Compound & Symmetry & Case & Method & Remark & Result & measured \\
\hline
SnRh$_{2}$Ti & I4/mmm & - & DFT-r2SCAN & without LO-TO splitting & ω$_{max}$(Γ) 254 cm⁻¹ & - \\
AuLiH$_{2}$ & R$\bar{3}$m & - & optB88-vdW & - & electron effective mass m* 0.11 m_0 & - \\
InAu$_{5}$P & P4/mmm & - & DFT-r2SCAN & - & calculated density 14.53 g/cm^3; avg. NN distance r$_{NN}$ 2.710 Å; a-axis lattice constant 4.296 Å; length of lattice vector c 7.002 Å; first-shell ⟨d⟩ at the Au site 2.830 Å & - \\
Ag2BC2 & I4/mmm & - & DFT-PBEsol & - & calculated density 6.824 g/cm^3; avg. NN distance r$_{NN}$ 1.764 Å; a-axis lattice constant 3.078 Å; length of lattice vector c 12.87 Å; Ag-site bond length averaged over the 5 nearest neighbours 2.364 Å & - \\
InCs$_{2}$Cl$_{5}$ & I4mm & - & DFT-HSE06 & - & theoretical energy band gap 4.92 eV & - \\
VSi2I6 & C2/m & - & r2SCAN+rVV10 & - & calculated density 4.786 g/cm^3; avg. NN distance r$_{NN}$ 2.891 Å; a-axis lattice constant 15.37 Å; b 4.129 Å; length of lattice vector c 9.865 Å; conventional unit cell angle β 105.7 degrees & - \\
Cu2AuIn & P4/mmm & - & DFT-HSE06 & - & lowest ω$_{opt}$(Γ) (< 0 if imaginary) 59.19 cm⁻¹ & - \\
Zn$_{4}$Hg$_{2}$S$_{5}$Se & R3m & - & PET-OMat-S (machine-learned potential) & - & K$_{0}$ 59 GPa & - \\
SnZn$_{2}$AuLa & I4mm & - & vdW-DF-C09 & - & E$_{form}$ -0.48 eV/atom & - \\
ZnSiP2 & Pna21 & - & DFT-r2SCAN & without LO-TO splitting & ω$_{max}$(Γ) 501 cm⁻¹ & ZnSiP2 (I-42d): highest zone-centre phonon 494 cm⁻¹ (optical phonon spectroscopy) \\
IrSc$_{2}$ & I4/mmm & - & AM05 & - & density of states N(E) averaged over approximately E$_{F}$ ± 0.2 eV 0.981 states/eV per atom; ⟨v$_{F}$⟩ 3.052 10⁵ m/s & - \\
CoPS & Pmn2$_{1}$ & - & B1WC & - & atomic volume 12.9 A^3/atom & - \\
n = 3 Ruddlesden–Popper Ti$_{3}$Sr$_{4}$O$_{10}$ & - & +0.8% biaxial strain in the (110) plane & DFT-PBEsol & - & strain energy per atom 1.582 meV/atom; half-trace of the in-plane stress tensor (compression negative) 2.510 GPa & - \\
Sc$_{2}$SiSe & P4/mmm & - & DFT-PBEsol & - & electrical resistivity at 300 K 17.6 uOhm cm & - \\
V2AuCu & P4/mmm & - & r2SCAN+SOC & - & atomic volume 13.7 A^3/atom & - \\
H$_{2}$AsPZrO$_{6}$ & P3 & - & DFT-r2SCAN & - & electron effective mass m* 2.09 m_0 & - \\
VRu3 & P63/mmc & - & DFT-r2SCAN & - & E$_{form}$ -0.12 eV/atom & - \\
NaKO & P4/nmm & - & DFT-r2SCAN & - & E$_{form}$ -1.30 eV/atom & - \\
LaIr2Al2 & I4/mmm & on the lattice of LaIr2Ga2 & WC & - & density of states N(E) averaged over approximately E$_{F}$ ± 0.2 eV 0.508 states/eV per atom & - \\
Pb2SSe & P-4m2 & - & DFT-PBEsol & without LO-TO splitting & ω$_{max}$(Γ) 215 cm⁻¹ & - \\
SrAg4P2 & R-3m & - & r2SCAN+D3(BJ) & - & density of states N(E) averaged over approximately E$_{F}$ ± 0.2 eV 0.075 states/eV per atom & - \\
Pt$_{2}$SnSe$_{6}$ & P$\bar{3}$m1 & at 8 GPa & WC & - & density of states N(E) averaged over approximately E$_{F}$ ± 0.2 eV 0.227 states/eV per atom & - \\
TiOsIrAl & F-43m & - & PET-OMAD-S+D3(BJ) (machine-learned potential) & - & G$_{H}$ 140.4 GPa; Hill-averaged Young's modulus 355.3 GPa; c$_{11}$ 418.2 GPa; c$_{12}$ 168.5 GPa; c$_{44}$ 151.9 GPa; polycrystalline Poisson's ratio ν (Hill average) 0.265 & - \\
Pd$_{2}$Ta & Immm & +3.6% biaxial strain in the (001) plane & optPBE-vdW & without LO-TO splitting & ω$_{max}$(Γ) 198 cm⁻¹ & - \\